Simulation summary

Formula, Symmetry, System, Functional, Remark, Highest spin moment of any atom [μ_B], measured
RuIn3, -, "(100) surface slab, about 10 Å thick, with Tl for the outermost In", HSE, -, 1.283, -
U2N2ICl, "P4mm, tetragonal", -, r²SCAN, -, 2.005, -
AmCl3, "P63/m, hexagonal", "(0001)-oriented surface, 6.2 Å film", GGA-PBEsol, -, 5.963, -
Na6CoSe4, "P63mc, hexagonal", -, r²SCAN+rVV10, -, 2.410, -
BeV2O6, "C2, monoclinic", "neutral vanadium interstitial, 36-atom cell", r²SCAN+D3(BJ)-ATM, "doubtful: differences from other cells or methods may come from unequal k-meshes, smearings or other settings", 0.910, -
RbNiInCl6, "P312, trigonal", -, SCAN+rVV10, -, 1.621, -
VCdI4, "C2/m, monoclinic", "freestanding sheet, 1 layer", HSE12s, -, 2.706, -
Ba2EuReO6, "Fm-3m, cubic", "(110)-oriented surface, 8.9 Å film", HSE, not the ground state, 6.603, -
WMoVSe6, -, freestanding sheet, r²SCAN+rVV10, -, 0.975, -
Sm6O6TeS2, "P-31m, trigonal", -, r²SCAN, -, 4.885, -
NpSeO5, "P21/m, monoclinic", "freestanding sheet, 1 layer", HISS, -, 0.823, -
wolframite-type NiMoO4, -, -, BEEF-vdW, not the ground state, 1.489, "NiMoO4 (C2/m): ordered moment = 1.45 μB (for Ni, 1.5 K, neutron powder diffraction)"